[DFT (PBEsol)] orthorhombic K5PS4Cl2 [Amm2, #38]: calculated smallest direct gap = 2.773 eV
[SCAN] tetragonal molybdenum tungsten oxide MoWO5 [I4mm, #107] (remark: doubtful: it includes the strain energy of another functional's geometry): energy of formation = -2.0 eV/atom
[WC] rhombohedral cesium cadmium nickel fluoride Cs4CdNi3F12 [R-3m, #166], (0001)-plane biaxial strain: +3.6%: net moment = 0.3 μB/atom
[GFN1-xTB (tight binding)] alpha-trisilicon tetranitride, (11-20)-plane biaxial strain: +0.5%: mean electron mass = 0.90 m_e; vs measured: Si3N4 (amorphous): electron mass = 0.5 m_e (film, approximate value)
[DFT-LDA] cubic cobalt metal [Fm-3m, #225]: density of states within about 0.2 eV of the Fermi level = 1.100 states/eV per atom, mean Fermi velocity = 3.919 10⁵ m/s, spin polarisation near the Fermi level = -73.48 %, shear modulus (Hill average) = 122.4 GPa, Young's modulus (Hill average) = 318.0 GPa, elastic constant C11 = 361.4 GPa; vs measured: Young's modulus = 199.7 GPa (β (fcc), 298 K), C11 = 225 GPa (298 K); Co (P63/mmc): shear modulus = 76.3 GPa
[MACE-MPA-0 (machine-learned potential)] rhombohedral Ca-In-Cd-Pb compound Ca3In3CdPb [R-3m, #166]: volume = 29 Å³/atom
[DFT (PBEsol)] monoclinic PbGe2Si3N8 [Pm, #6]: density = 5.454 g/cm³, mean distance to the nearest neighbour = 1.794 Å, lattice constant a = 7.729 Å, lattice constant b = 3.055 Å, lattice constant c = 7.945 Å, β of the conventional cell = 117.0 °
[DFT (PBEsol)] cubic titanium disulphide [Fm-3m, #225]: volume = 17 Å³/atom; vs measured: TiS2 (C2/m): volume = 39.12 Å³/atom (diffraction)
[PBE+D3(BJ)] trigonal Mo2SSe3 [P3m1, #156]: mean electron mass = 0.55 m_e
[DFT (PBEsol)] cubic cobalt disulphide [Pa-3, #205], antiferromagnetic order between adjacent (001) planes: net moment = 0.0 μB/atom; vs measured: CoS2 (pyrite, Pa-3): saturation moment per atom = 0.28 μB
[DFT (PBEsol)] V3B4 [Immm], +1% biaxial strain in the (010) plane: volume = 8 Å³/atom; vs measured: unstrained V3B4 (Immm): volume = 8.52 Å³/atom (diffraction)
[DFT (PBEsol)] L12 ZnPt3 [Pm-3m, #221] (remark: doubtful): density = 18.56 g/cm³
[r2SCAN meta-GGA] Ta5NbC2N4 [Cm], +3% uniaxial strain along [001]: lattice constant a = 10.48 Å, lattice constant b = 5.826 Å, lattice constant c = 5.405 Å, density = 12.59 g/cm³, mean distance to the nearest neighbour = 2.102 Å, shortest distance from Ta to its first shell of neighbours = 2.053 Å
[r2SCAN meta-GGA] hexagonal La3Ag3Si2Ge [P-6, #174], (0001)-plane biaxial strain: +0.5% (remark: doubtful): density of states within about 0.2 eV of the Fermi level = 0.108 states/eV per atom
[r²SCAN+rVV10] rhombohedral scandium yttrium aluminum nitride Sc2Y2AlN5 [R3m, #160]: hole mass (harmonic mean over directions) = 0.419 m_e
[HSE03] trigonal ZrSn3S3Se5 [P3m1, #156], using the TiSn3S3Se5 cell parameters: calculated smallest direct gap = 1.305 eV
[DFT (PBEsol)] orthorhombic cesium lead oxide Cs2PbO3 [Cmcm, #63]: bulk modulus = 41 GPa
[DFT (PBEsol)] orthorhombic In-Sn compound In3Sn2 [Fmmm, #69], (001)-plane biaxial strain: +0.8% (remark: doubtful): energy relative to the unstrained cell = 0.553 meV/atom
[DFT (PBE)] orthorhombic strontium hafnium oxide [Imma, #74]: lowest optical phonon at the zone centre (negative if imaginary) = 72.51 cm⁻¹, mean electronic relative permittivity = 4.361, long-wavelength refractive index (mean over directions) = 2.088
[MACE-MPA-0 (machine-learned potential)] monoclinic ThCN [C2/m, #12] (remark: doubtful): energy of formation = -1.0 eV/atom
[r2SCAN meta-GGA] gallium monoselenide, isolated sheet: ionization energy = 6.0 eV
[DFT (PBEsol)] wurtzite gallium mononitride: lowest optical phonon at the zone centre (negative if imaginary) = 136.5 cm⁻¹, mean electronic relative permittivity = 5.903, long-wavelength refractive index (mean over directions) = 2.430; vs measured: electronic permittivity = 5.35, refractive index = 2.5 (wurtzite)
[PBE+U] tetragonal HgVSbO4 [P4322, #95]: volume = 17 Å³/atom
[DFT (PBEsol)] orthorhombic Mg7PbSe6Te2 [Amm2, #38], ε_[001] = -1.2%, uniaxial: volume = 29 Å³/atom
[HSE06 hybrid DFT] tetragonal titanium niobium oxide TiNbO4 [I-4m2, #119]: calculated band gap = 0.0 eV
[DFT-LDA] alpha-SnO [P4/nmm]: energy of formation = -1.5 eV/atom; vs measured: formation enthalpy = -286 kJ/mol (tetragonal)
[DFT (PBE)] AgScO2 [R3m]: volume = 14 Å³/atom
[PBE+SOC] orthorhombic Pt-Ag compound Pt3Ag [Cmmm, #65] (remark: doubtful): mean Fermi velocity = 4.112 10⁵ m/s
[DFT (PBEsol)] orthorhombic Co-Ni-Cu compound CoNiCu2 [Pmm2, #25]: density of states within about 0.2 eV of the Fermi level = 1.061 states/eV per atom, mean Fermi velocity = 2.461 10⁵ m/s, spin polarisation near the Fermi level = -62.85 %, largest spin moment on one atom = 1.658 μB
[DFT-LDA] LiNi3Cu3Sn [Amm2], -0.8% biaxial strain in the (100) plane: density of states within about 0.2 eV of the Fermi level = 0.463 states/eV per atom, energy relative to the unstrained cell = 1.339 meV/atom, mean in-plane stress, positive in tension = -2.459 GPa
[SevenNet-0 (machine-learned potential)] FeSi-type ruthenium monosilicide [P213, #198], (001)-plane biaxial strain: +2.4%: energy relative to the unstrained cell = 7.024 meV/atom, mean in-plane stress, positive in tension = 3.645 GPa
[TPSS] tetragonal lead zirconium tin oxide Pb2ZrSnO6 [P4mm, #99], under 7.5 GPa pressure: calculated band gap = 2.4 eV